Calculated properties

CaPb2F6 (Immm, no. 71) by r2SCAN meta-GGA (remark: without LO-TO splitting) => maximum zone-center phonon frequency (no LO-TO splitting) 340 cm^-1
CsAg3TiS4 (P-43m, no. 215) by r²SCAN+rVV10 (remark: without LO-TO splitting) => maximum zone-center phonon frequency (no LO-TO splitting) 432 cm^-1
Cu3VTe3Se (R3m, no. 160) by r2SCAN meta-GGA (remark: without LO-TO splitting) => maximum zone-center phonon frequency (no LO-TO splitting) 329 cm^-1
lithium sodium sulfate (I-4, no. 82) by r2SCAN meta-GGA (remark: without LO-TO splitting) => maximum zone-center phonon frequency (no LO-TO splitting) 1116 cm^-1
thallous iodate (R3m, no. 160) by r2SCAN meta-GGA (remark: without LO-TO splitting) => maximum zone-center phonon frequency (no LO-TO splitting) 748 cm^-1
In2SiF6 (Fm-3m, no. 225) by HSE06 hybrid DFT (remark: without LO-TO splitting) => maximum zone-center phonon frequency (no LO-TO splitting) 718 cm^-1
Ac2GeF2 (P-3m1) by r2SCAN meta-GGA (remark: without LO-TO splitting) => maximum zone-center phonon frequency (no LO-TO splitting) 246 cm^-1
antifluorite Na2S (Fm-3m) by r²SCAN+rVV10 (remark: without LO-TO splitting) => maximum zone-center phonon frequency (no LO-TO splitting) 218 cm^-1
wadeite-type potassium tetrasilicate by r²SCAN+rVV10 (remark: without LO-TO splitting) => maximum zone-center phonon frequency (no LO-TO splitting) 1209 cm^-1; vs measured: K2Si4O9 (P-1): highest zone-centre phonon = 1154 cm⁻¹ (powder, micro-Raman)
MgIn2F4 (I4/mmm, no. 139) by r2SCAN meta-GGA (remark: without LO-TO splitting) => maximum zone-center phonon frequency (no LO-TO splitting) 523 cm^-1
calcium orthovanadate (C2/m, no. 12) by r2SCAN meta-GGA (remark: without LO-TO splitting) => maximum zone-center phonon frequency (no LO-TO splitting) 932 cm^-1
beryllium fluoride (P41212, no. 92) by r²SCAN+rVV10 (remark: without LO-TO splitting) => maximum zone-center phonon frequency (no LO-TO splitting) 902 cm^-1
NdTiNbO6 (P212121, no. 19) by r2SCAN meta-GGA (remark: without LO-TO splitting) => maximum zone-center phonon frequency (no LO-TO splitting) 857 cm^-1
RbNbMoO6 (Ima2, no. 46) by r2SCAN meta-GGA (remark: without LO-TO splitting) => maximum zone-center phonon frequency (no LO-TO splitting) 928 cm^-1
LiCdInS2 (R3m, no. 160) by r2SCAN meta-GGA (remark: without LO-TO splitting) => maximum zone-center phonon frequency (no LO-TO splitting) 302 cm^-1
Li3TlCl6 (C2/m, no. 12) by r²SCAN+rVV10 (remark: without LO-TO splitting) => maximum zone-center phonon frequency (no LO-TO splitting) 324 cm^-1
InZrTaN4 (Ima2, no. 46) by r2SCAN meta-GGA (remark: without LO-TO splitting) => maximum zone-center phonon frequency (no LO-TO splitting) 777 cm^-1
wolframite-type magnesium molybdate by HSE06 hybrid DFT (remark: without LO-TO splitting) => maximum zone-center phonon frequency (no LO-TO splitting) 933 cm^-1
niobium oxynitride (I41md, no. 109) by r2SCAN meta-GGA (remark: without LO-TO splitting) => maximum zone-center phonon frequency (no LO-TO splitting) 781 cm^-1
Ba2AcN2Cl (P-3m1) by r²SCAN+rVV10 (remark: without LO-TO splitting) => maximum zone-center phonon frequency (no LO-TO splitting) 438 cm^-1
NaGaS2 (Pna21, no. 33) by r2SCAN meta-GGA (remark: without LO-TO splitting) => maximum zone-center phonon frequency (no LO-TO splitting) 394 cm^-1
ZrO(OH)2·6H2O (P2/m, no. 10) by r²SCAN+rVV10 (remark: without LO-TO splitting) => maximum zone-center phonon frequency (no LO-TO splitting) 3797 cm^-1
tetragonal lead(II,IV) oxide by r2SCAN meta-GGA (remark: without LO-TO splitting) => maximum zone-center phonon frequency (no LO-TO splitting) 561 cm^-1; vs measured: highest zone-centre phonon = 548 cm⁻¹ (minium, powder, 295 K, micro-Raman)
lithium titanium silicate (P4/nmm, no. 129) by r2SCAN meta-GGA (remark: without LO-TO splitting) => maximum zone-center phonon frequency (no LO-TO splitting) 1007 cm^-1